Crystal & Space group & System & Functional & Remark & Result & experiment \\
\hline
YCuIn3 & I4mm & - & HSE06 hybrid DFT & - & calculated band gap 0.0 eV & - \\
AlPb3 & Pm-3m & - & r2SCAN+rVV10 & - & volume 28 Å³/atom & - \\
Ta$_2$V & I4/mmm & - & PET-OMAD-S (machine-learned potential) & - & volume 16 Å³/atom & - \\
InAl2NAs2 & P3m1 & - & DFT-LDA & - & lowest optical phonon at the zone centre (negative if imaginary) 53.61 cm⁻¹ & - \\
LaYInZn & F$\bar{4}$3m & - & rev-vdW-DF2 & - & lowest optical phonon at the zone centre (negative if imaginary) 81.11 cm⁻¹ & - \\
CuAlSe$_2$ & P4$_2$/m & +1.5% biaxial strain in the (001) plane & r2SCAN meta-GGA & - & volume 27 Å³/atom & unstrained CuAlSe2 (I-42d): volume = 21.54 Å³/atom (diffraction) \\
SrCa$_3$Zn$_2$ & P4/mmm & - & GGA-PBEsol & - & elastic constant C33 43.27 GPa; elastic constant C44 15.25 GPa; Drude plasma energy (mean over directions) 3.681 eV; Drude plasma energy (in the basal plane) 3.927 eV; resistivity times mean free path, ρλ (mean over directions) 17.71 10⁻¹⁶ Ω m²; resistivity times mean free path, ρλ (in the basal plane) 16.80 10⁻¹⁶ Ω m² & - \\
Si$_3$C & P$\bar{3}$m1 & +1% uniaxial strain along [11-20] & r2SCAN meta-GGA & - & volume 15 Å³/atom & - \\
Nb$_2$Mo & Cmcm & - & MACE-MPA-0 (machine-learned potential) & - & volume 17 Å³/atom & - \\
LaAlWO6 & P312 & - & mBEEF & - & energy of formation -3.1 eV/atom & - \\
CdIn$_2$SnO$_6$ & R$\bar{3}$ & - & GGA-PBEsol & doubtful & hole mass (harmonic mean over directions) 1.670 m_e & - \\
BaMg$_2$Se$_2$S & Imm2 & - & HSE06 hybrid DFT & - & calculated band gap 2.6 eV & - \\
CuGe$_2$Te$_3$ & Imm2 & - & GGA-PBEsol & - & energy of formation 0.0 eV/atom & - \\
MoB$_2$ & I4$_1$/amd & on the lattice of TaB2 & vdW-DF3-opt2 & - & density of states within about 0.2 eV of the Fermi level 0.473 states/eV per atom & - \\
ZrVN$_2$ & Pmma & - & WC & doubtful: it includes the strain energy of another functional's geometry & energy of formation -1.4 eV/atom & - \\
SrMgSb & I4/mmm & - & GGA-PBEsol & - & energy of formation -0.8 eV/atom & - \\
PtAuZn & I4mm & - & r2SCAN meta-GGA & - & resistivity times mean free path, ρλ (in the basal plane) 10.26 10⁻¹⁶ Ω m²; resistivity times mean free path, ρλ (along c) 10.20 10⁻¹⁶ Ω m² & - \\
SrCaSb4 & P-1 & - & PET-OMat-S (machine-learned potential) & - & lowest optical phonon at the zone centre (negative if imaginary) 34.07 cm⁻¹ & - \\
CuPtB$_2$ & I$\bar{4}$m2 & at 4.5 GPa & PET-MAD-S 1.6 (machine-learned potential) & - & volume 12 Å³/atom & - \\
KBaAs & P6$_3$/mmc & - & DFT-LDA & doubtful: the gap is so narrow that the bands may be inverted & hole mass (harmonic mean over directions) 0.141 m_e & - \\
Al$_4$InP$_3$Se$_3$ & Pmm2 & - & SCAN+rVV10 & - & energy of formation -0.8 eV/atom & - \\
Mg$_2$HgZn$_5$Te$_8$ & P3m1 & - & GGA-PBEsol & - & elastic constant C13 27.89 GPa; elastic constant C33 83.71 GPa; elastic constant C44 13.91 GPa; Poisson's ratio (Hill average) 0.325; longitudinal speed of sound in a polycrystal 3.511 km/s; transverse speed of sound in a polycrystal 1.789 km/s & - \\
Ca$_4$Mg$_2$Sb$_3$As & Cm & - & PET-MAD-S 1.6 (machine-learned potential) & - & shear modulus (Hill average) 25.00 GPa; Young's modulus (Hill average) 61.63 GPa; Poisson's ratio (Hill average) 0.233; longitudinal speed of sound in a polycrystal 4.397 km/s; transverse speed of sound in a polycrystal 2.595 km/s; elastic Debye temperature 278.5 K & - \\
RbIF$_6$ & R$\bar{3}$ & - & HSE06+BSE & - & binding energy of the lowest direct exciton 2.199 eV; energy of the lowest bright exciton 2.860 eV; refractive index at 589 nm with excitons 1.772 & - \\